First-principles data

Task: estimate the PET-OMat-S (machine-learned potential) result for Ag₄TiTe₄ [I4̄2m].
Answer: elastic constant C44 13.11 GPa, ν_VRH 0.335, polycrystalline P-wave velocity 2.904 km/s, isotropic aggregate V_S 1.446 km/s and elastic Debye temperature θ_D 155.4 K

Q: What does PBE0 give for InAlN2 [Pca21]?
A: The theoretical smallest direct gap is 3.402 eV.
Experimentally, Al0.5In0.5N (alloy, wurtzite, P63mc) has an optical gap of 2.56 eV (film, sputtered on sapphire, degenerate n-type 10^20-10^21 cm-3, Burstein-Moss shifted).

Q: What does LDA give for AgHgSI [Pmma] ((001) biaxial strain, ε = +2.4%) (remark: doubtful)?
A: The hole effective mass (harmonic mean over directions) is 1.252 m₀.

Q: What does HSE give for Mg4HfTiO8 [P-1]?
A: The theoretical smallest direct gap is 4.618 eV.

Q: What does r²SCAN give for Cs2InCl5 [P4/mmm]?
A: The volume per atom is 36.0 Å^3/atom.

Q: What does MACE-MPA-0 (machine-learned potential) give for AgCu [R-3m]?
A: The ΔE_f is 0.13 eV/atom.

Task: estimate the GGA-PBEsol result for Sn₅S₂SeTe₂ [I4mm].
Answer: optical reflectance for 589 nm light 62.51 %, n at 589 nm 4.106, extinction coefficient κ (λ = 589 nm) 4.211, n at 193 nm 1.081 and extinction coefficient κ (λ = 193 nm) 2.030

Task: estimate the GGA-PBEsol result for HfTaNb₂O₈ [C2/m].
Answer: volume per atom 11.9 Å^3/atom

Task: estimate the r²SCAN result for rhombohedral V₂O₃.
Answer: volume per atom 10.1 Å^3/atom
When it is measured, the volume is 9.91 Å³/atom (diffraction).

Task: estimate the PET-MAD-S 1.6 (machine-learned potential) result for CdPt₄PdSb [P4/mmm].
Answer: elastic constant C44 59.37 GPa, ν_VRH 0.351, polycrystalline P-wave velocity 3.928 km/s, isotropic aggregate V_S 1.880 km/s and elastic Debye temperature θ_D 242.9 K

Q: What does GW (G₀W₀@PBEsol) give for SrTaNO2 [Ima2]?
A: The theoretical smallest direct gap is 1.781 eV.
When SrTaNO2 (perovskite, I4/mcm) is measured, the optical gap is 2.1 eV (powder, from absorption onset wavelength, diffuse reflectance).

Task: estimate the GGA-PBEsol result for a two-dimensional crystal of InSe.
Answer: average two-dimensional elastic modulus E_2D 51.05 N/m

Task: estimate the HISS result for Y₅NiSe₄ [I4/m] ((001) biaxial strain, ε = +2.4%).
Answer: theoretical energy gap 0.00 eV

Q: What does r²SCAN give for IrAl₈ [I4/mmm] ((110) biaxial strain, ε = -1.5%)?
A: The volume per atom is 14.9 Å^3/atom.

Task: estimate the r²SCAN result for Pd₃Fe₇ [C2/m] (ferromagnetic order).
Answer: average DOS within approximately ±0.4 eV of the Fermi level 0.699 states/eV per atom, spin polarisation of the electronic states near the Fermi level -65.00 % and largest atomic spin magnetic moment 3.172 Bohr magnetons

Q: What does TPSSh give for Hg₂MgZnSe₄ [Aem2] (remark: doubtful: it includes the strain energy of another functional's geometry)?
A: The total energy with respect to the I4̄-ordered phase is -0.489 meV atom⁻¹.

Task: estimate the LDA result for TaRuCuPt [Pmmm].
Answer: average DOS within approximately ±0.2 eV of the Fermi level 0.193 states/eV per atom and average Fermi velocity 4.988 10⁵ m/s

Task: estimate the PET-OMAD-S (machine-learned potential) result for La₃Cu₃Bi₄ [I4̄3d] (-1% uniaxial strain parallel to [110]).
Answer: volume per atom 24.6 Å^3/atom

Q: What does AK13 give for Sn₃O₄ [P2₁/c] (-0.75% uniaxial strain parallel to [001])?
A: The hole effective mass (harmonic mean over directions) is 3.138 m₀.

Q: What does r2SCAN+D3(BJ) give for HfZr₂S₃Te₃ [Cm] ((001) in-plane biaxial strain of +2.4%, no out-of-plane cell relaxation) (remark: doubtful: the gap is so narrow that the bands may be crossed or inverted)?
A: The theoretical energy gap is 0.02 eV.

Task: estimate the GGA-PBEsol result for Sr₂CoZnO₂S₂ [P3m1].
Answer: largest atomic spin magnetic moment 2.302 Bohr magnetons

Q: What does GGA-PBEsol give for Co₄Zn₃Sn [I4/mmm]?
A: The average DOS within approximately ±0.2 eV of the Fermi level is 0.677 states/eV per atom.

Q: What does HSE12s give for ScCo2Sn [P4/mmm] (P4/mmm order with 67% unlike pairs) (remark: doubtful: it includes the strain energy of another functional's geometry)?
A: The total energy with respect to the Fm3̄m-ordered phase is 223.7 meV atom⁻¹.

Q: What does LDA give for C₅H₅N₃O [P1̄] (at 8 GPa)?
A: The theoretical energy gap is 1.45 eV.

Q: What does HSE give for GdYO4 [Cm]?
A: The hole effective mass (harmonic mean over directions) is 1.281 m₀ and the largest atomic spin magnetic moment is 6.842 Bohr magnetons.

Q: What does GW (G₀W₀@r2SCAN) give for K₂TeBrCl₅ [I4mm] (under uniaxial strain of +2.4% in the [100] direction, other dimensions fixed)?
A: The theoretical smallest direct gap is 4.354 eV.

Q: What does AM05 give for PdSn₃Bi₃ [I4mm] (remark: doubtful: it includes the strain energy of another functional's geometry)?
A: The ΔE_f is -0.08 eV/atom.

Q: What does HSE give for H₆VO₃F₃ [R3m] (at 1.5 GPa)?
A: The total magnetic moment per atom is 0.15 μB/atom.

Task: estimate the r²SCAN result for Nb₃V [Cmcm].
Answer: volume per atom 16.9 Å^3/atom

Q: What does GLLB-SC give for AlGaP2Te4Se4 [P1] (remark: doubtful)?
A: The hole effective mass (harmonic mean over directions) is 0.550 m₀.

Q: What does WC give for CrCu2 [I4/mmm] (on the lattice of CrAu2)?
A: The total magnetic moment per atom is 0.00 μB/atom.

Q: What does r²SCAN give for ordered Sc₀.₂₅In₀.₇₅N [Pm3̄m]?
A: The bulk modulus is 191 GPa.